Within HSE, Ni2ZrSi2 [I4/mmm, No. 139] (+2.25% [100]/[001] shear strain) is found to have a D(E) averaged from about 0.2 eV below to about 0.2 eV above EF of 0.372 states/eV per atom.

ordered Ga0.5Al0.5P0.5As0.5 [Pmm2, No. 25] (under 6 GPa) was studied in HSE, where its theoretical minimum vertical band gap equals 2.078 eV.

Within HSE, ZnTe [P6422, No. 181] ((11-20)-plane biaxial strain: -3.6%) is found to have an average volume per atom of 25.0 A^3/atom. As measured, unstrained ZnTe (F-43m) has a volume of 28.22 Å³/atom (diffraction).

Within r²SCAN, Ba2BiSbO6 [R-3] (-1% biaxial strain in the (0001) plane) is found to have an E_onset (α = 10 μm⁻¹) of 3.321 eV, a 589 nm reflectivity of 15.92 %, a real part of the complex refractive index at 589 nm of 2.328, an optical constant k at λ = 589 nm of 0.000, a real part of the complex refractive index at 193 nm of 2.202 and an optical constant k at λ = 193 nm of 0.808.

Within rVV10, C5H4N2O3S2 [P-1, No. 2] (remark: doubtful) is found to have a directional harmonic mean hole mass ⟨1/mh*⟩⁻¹ of 1.864 m_e.

Mn4Pt7 [P-1, No. 2] was studied in r²SCAN (remark: not the ground state), where its spin polarisation in the vicinity of the Fermi level equals 10.01 % and its largest atomic spin magnetic moment equals 4.081 μ_B.

Na3ClBr2 [P-3m1, No. 164] was studied in GGA-PBEsol, where its single-crystal elastic constant C13 equals 15.97 GPa, its single-crystal elastic constant C33 equals 36.15 GPa, its single-crystal elastic constant C44 equals 15.97 GPa, its isotropic Poisson ratio (VRH) equals 0.260, its longitudinal sound speed in the polycrystalline material equals 3.679 km s⁻¹ and its shear sound speed (polycrystalline) equals 2.096 km s⁻¹.

Within GGA-PBEsol, GaBa2SbO6 [Fm-3m, No. 225] is found to have a shear modulus (VRH average) of 88.83 GPa, a Young's modulus (Voigt–Reuss–Hill average) of 223.5 GPa, a single-crystal elastic constant C11 of 234.8 GPa, a single-crystal elastic constant C12 of 113.7 GPa and a single-crystal elastic constant C44 of 114.8 GPa.

Sr4Ni3PdIn4 [Pm] (-1% biaxial strain in the (010) plane) was studied in r²SCAN, where its D(E) averaged from about 0.4 eV below to about 0.4 eV above EF equals 0.619 states/eV per atom and its mean in-plane stress (negative in compression) equals -0.765 GPa.

Within TM, KHCl2 [R-3m, No. 166] is found to have a directional harmonic mean hole mass ⟨1/mh*⟩⁻¹ of 1.915 m_e.

Within r²SCAN, BiLaS [P4/nmm, No. 129] ((001)-plane biaxial strain: -2.4%) is found to have a theoretical energy band gap of 0.00 eV.

Within SevenNet-l3i5 (machine-learned potential), HgNiCe [P-62m, No. 189] is found to have a bulk modulus of 72 GPa.